DFT results

In2AlAs3 [P3m1, #156] / RPBE / theoretical band gap: 0.35 eV
B2AsSb [R3m, #160] / GGA-PBEsol / theoretical band gap: 0.61 eV
Y3InP4 [Pm-3m] / HSEsol / theoretical band gap: 0.00 eV
cubic BAs [F-43m], +3.38% shear strain between [001] and [110] / PBE0@PBE / theoretical band gap: 2.25 eV; vs observed: unstrained BAs (cubic, F-43m): band gap 1.81 eV
cadmium pyrovanadate (Cd2V2O7) [C2/m, #12], ε_biax = -2.4% in the (001) plane / GGA-PBE / theoretical band gap: 2.35 eV
CuPt-ordered InAlP2 [R3m] / GW (G0W0 from PBE) / theoretical band gap: 2.08 eV; vs observed: Al0.5In0.5P (alloy, F-43m): smallest direct gap 2.69 eV (film, 5 K)
SnSSe [P21/m, #11] / DFT-LDA / theoretical band gap: 0.48 eV; vs observed: SnSSe (alloy, P-3m1): band gap 1.59 eV (nanostructure, diffuse reflectance)
Li2PbSn [P4/mmm, #123] / GGA-PBEsol / theoretical band gap: 0.00 eV